First-principles data

* SiO2 (I41/amd): MACE-MPA-0 (machine-learned potential) energy relative to the Fddd phase 248.9 meV/atom
* WCrCN (I-4m2, tetragonal): DFT-PBEsol length of lattice vector a 4.210 angstrom, c-axis length 8.465 angstrom, ρ 11.59 g/cm3, average distance from each atom to its closest neighbor 2.065 angstrom, shortest C–neighbor distance in the first coordination shell 2.051 angstrom, longest center-to-vertex distance in the C coordination polyhedron 2.181 angstrom
* Au4AlGa3O8 (P-3m1, trigonal): MACE-MPA-0 (machine-learned potential) elastic modulus C44 33.43 GPa, polycrystalline Poisson's ratio ν (Hill average) 0.332, isotropic aggregate V_P 4.681 km s⁻¹, transverse elastic wave velocity in the polycrystal 2.350 km s⁻¹, elastic Debye temperature θ_D 339.6 K
* GaAlSb2 (P-4m2), +3% uniaxial strain along [110]: DFT-PBE volume per atom 30.4 Å3/atom
* Hf3ZrS4Se4 (P3m1, trigonal), +1.6% biaxial strain in the (0001) plane: DFT-PBE direction-averaged hole mass m_h (harmonic mean) 0.627 m₀
* HfSi2O6 (C222, orthorhombic), -1.6% biaxial strain in the (100) plane: WC volume per atom 16.7 Å3/atom
* ordered Hf0.5Zr0.5S2 (P-3m1, trigonal), -2.4% uniaxial strain along [1-100]: PBE+D3(BJ) electron effective mass m* 0.49 m₀
* Nb3W2Mo2 (Fmm2, orthorhombic): PET-OMat-S (machine-learned potential) Hill-averaged shear modulus G_H 74.41 GPa, Young's modulus (Voigt–Reuss–Hill average) 200.6 GPa, polycrystalline Poisson's ratio ν (Hill average) 0.348, isotropic aggregate V_P 5.210 km s⁻¹, transverse elastic wave velocity in the polycrystal 2.516 km s⁻¹, elastic Debye temperature θ_D 328.0 K
* VFe2Ni (R-3m): DFT-PBE maximum local spin moment 1.830 μ_B
* NaLiMg2F6 (Amm2, orthorhombic): HSE06@PBE calculated bandgap 9.43 eV
* Al4PAs2Sb (Pmm2, orthorhombic), -0.5% uniaxial strain along [001]: DFT-PBEsol longest center-to-vertex distance in the Al coordination polyhedron 2.610 angstrom, mean transverse normal strain 0.169 %
* Ta2NbVO10 (Pmm2, orthorhombic): DFT (r2SCAN) volume per atom 12.0 Å3/atom
* Hf3Zr2N5 (R-3m): DFT (LDA) (remark: doubtful: it includes the strain energy of another functional's geometry) heat of formation -2.41 eV atom⁻¹
* TiMoCu2 (P4mm, tetragonal): DFT (r2SCAN) D(E) averaged from about 0.2 eV below to about 0.2 eV above E_F 0.976 states/eV per atom, average Fermi velocity 2.255 10⁵ m/s
* rutile manganese dioxide, +2.25% uniaxial strain along [110]: DFT-PBEsol D(E) averaged from about 0.2 eV below to about 0.2 eV above E_F 0.255 states/eV per atom, maximum local spin moment 2.174 μ_B, ΔE vs. the undeformed cell 6.306 meV/atom, σ_uniaxial (tensile > 0) 9.759 GPa; vs observed: unstrained MnO2 (P42/mnm): ordered moment = 2.34 μB (for Mn)
* CuSe (P4/nmm): r2SCAN+rVV10 D(E) averaged from about 0.2 eV below to about 0.2 eV above E_F 0.673 states/eV per atom, average Fermi velocity 4.541 10⁵ m/s